Simulation summary

## Pt (Fm-3m), (001) surface, 9.9 Å film
WC+SOC results
DOS near E_F (about ±0.2 eV): 1.725 states/eV per atom

## WMoS3Te (P3m1, trigonal), Br_S defect (site 2 of 3), ε_biaxial = +3%, strain plane (0001) in the ordered-cell basis, doping level 1/12
PBE+D3(BJ) results
ΔE_sub: 1.57 eV

## AsSbCl3I3 (P3, trigonal), 2D sheet, N = 2 layers
r2SCAN+rVV10 results
theoretical energy band gap: 2.81 eV

## NaAlSi (P4/nmm), (100) surface, 4.1 Å film
AM05 results
theoretical energy band gap: 0.56 eV
lab value: bulk NaAlSi (P4/nmm): band gap = 0 eV (a metal, no gap)

## Cd2P3Cl(001) surface (C2/c, monoclinic), thickness t = 11.3 Å
DFT-PBE results
theoretical energy band gap: 0.20 eV
lab value: bulk Cd2P3Cl (C2/c): band gap = 1.87 eV (powder)

## SnGeSi6O16 (C2, monoclinic), V_O[0] defect (site 4 of 8), relative to the pure elements, supercell of 24 atoms
DFT-PBE results
remark: doubtful: it includes the strain energy of another functional's geometry
E_f: 3.25 eV

## Sr2TeSe (P4/mmm)
DFT-PBE results
volume per atom: 34.9 A^3/atom

## ordered W0.5Mo0.5Si2(010) surface (Cmmm, orthorhombic), thickness t = 15.6 Å
PET-OMAD-S (machine-learned potential) results
surface formation energy: 2.44 J/m²